Simulation summary

At the PET-OMAD-S (machine-learned potential) level, GeInSbS$_4$ in I$\bar{4}$m2, No. 119 shows a volume of 21.6 Å³ per atom.
According to DFT-PBE, Ge$_2$Sb$_2$Te$_5$ (GST-225) in Cm, No. 8 (under biaxial strain of -1% in the (001) plane) has a volume of 31.7 Å³ per atom.
At the DFT-PBEsol level, hexagonal close-packed ruthenium metal shows a volume of 13.3 Å³ per atom. In the lab, it shows a volume of 13.57 Å³/atom (diffraction).
According to Tersoff (force field), 2H-silicon carbide in P6$_3$mc, No. 186 (under biaxial strain of -2% in the (0001) plane) has a volume of 10.0 Å³ per atom. Measurements on unstrained SiC (P63mc) find a volume of 10.34 Å³/atom (diffraction).